Calculations on Na3AlAs2 (space group Ibam) with r²SCAN+rVV10 yield a formation energy per atom of -0.6 eV/atom.
Measurements on FeSO4 (Cmcm) find a formation enthalpy of -928.85 kJ/mol, or -1.6045 eV/atom (298 K). With PBEsol, we obtain for ferrous sulphate (FeSO₄) (space group Cmcm, #63) a formation energy per atom of -1.3 eV/atom.
With PBEsol, we obtain for Pd2InGa (space group P63/mmc) a formation energy per atom of -0.6 eV/atom.
Calculations on Tl3PbSBr3 (space group R3m) with optB88-vdW yield a formation energy per atom of -0.7 eV/atom.
Calculations on LuSiZn (space group I4̄m2, #119) with r2SCAN yield a formation energy per atom of -0.6 eV/atom.
With r2SCAN, we obtain for URhSb (space group F-43m) a formation energy per atom of -0.8 eV/atom.
Calculations on F₂H₆OSi (space group P1, #1) with r²SCAN+D3 yield a formation energy per atom of -1.1 eV/atom.
Calculations on MgW4Pt5 (space group P4/m) with PBE yield a formation energy per atom of -0.3 eV/atom.
With r2SCAN, we obtain for CoLa₂Mg (space group Pnma, #62) a formation energy per atom of 0.0 eV/atom.
Calculations on ordered YSb₀.₅As₀.₅ (space group Fd3̄m, #227) with r²SCAN+rVV10 yield a formation energy per atom of -1.6 eV/atom.
Calculations on Al₇Be₂Pt₆ (space group P3̄m1, #164) with r2SCAN yield a formation energy per atom of -1.0 eV/atom.
With HSE06, we obtain for IO₂SbSr (space group Cmcm, #63) a formation energy per atom of -1.9 eV/atom.
Experiment gives PON (alloy, I-42d) a formation enthalpy of -1.284 eV/atom (298 K, high-temperature solution calorimetry in sodium molybdate melt). Calculations on phosphoryl nitride (PON) (space group C2, #5) with PBE yield a formation energy per atom of -1.0 eV/atom.
When AlPO4 (phase not stated) is measured, the formation enthalpy is -1733.8 kJ/mol (single crystal, 298 K). Calculations on aluminum orthophosphate (AlPO₄) (space group C2, #5) with PBE yield a formation energy per atom of -2.6 eV/atom.
As measured, Mn2Ti (P63/mmc) has a formation enthalpy of -87 kJ/mol (give or take 0.023, at 298 K, by drop calorimetry). With PBE, we obtain for C14 Mn₂Ti a formation energy per atom of -0.3 eV/atom.
Calculations on SrReN3 (space group C2/c) with PBE yield a formation energy per atom of -0.5 eV/atom.